At the DFT (PBEsol) level, Pt<sub>3</sub>Sr<sub>2</sub>BaSb<sub>3</sub> [R32] shows a volume of 27.1 Å³ per atom.
At the DFT (PBEsol) level, L12 Pt<sub>3</sub>Ni [Pm-3m] shows a volume of 14.0 Å³ per atom.
At the r²SCAN+D4 level, ordered Ga<sub>0.5</sub>Al<sub>0.5</sub>P [P3m1] shows a volume of 20.2 Å³ per atom.
At the GFN1-xTB (tight binding) level, SnSi3 [Fmm2] shows a volume of 25.4 Å³ per atom.
At the DFT (PBE) level, wurtzite AlP [P63mc] shows a volume of 20.9 Å³ per atom.
According to PET-OMAD-S (machine-learned potential), chalcopyrite AlCuSe<sub>2</sub> [I-42d] has a volume of 21.3 Å³ per atom. Experiment gives it a volume of 21.54 Å³/atom (diffraction).
According to MACE-MPA-0+D3(BJ) (machine-learned potential), ordered W<sub>0.5</sub>Mo<sub>0.5</sub>Se<sub>2</sub> [Pmma] has a volume of 20.6 Å³ per atom.
According to PET-OMat-S (machine-learned potential), ordered In<sub>0.4</sub>Ga<sub>0.6</sub>As<sub>0.8</sub>Sb<sub>0.2</sub> [Cm] has a volume of 27.3 Å³ per atom.
At the DFT (PBE) level, WMo3 [R-3m] shows a volume of 15.9 Å³ per atom.
According to MACE-MPA-0 (machine-learned potential), SiO<sub>2</sub> [P6<sub>4</sub>22] has a volume of 14.0 Å³ per atom. Experiment gives it a volume of 13.23 Å³/atom (diffraction).
According to RPBE, CuAgLu<sub>2</sub>S<sub>4</sub> [Pm] has a volume of 22.4 Å³ per atom.
At the DFT (PBEsol) level, SnSi2 [I41/amd] shows a volume of 24.4 Å³ per atom.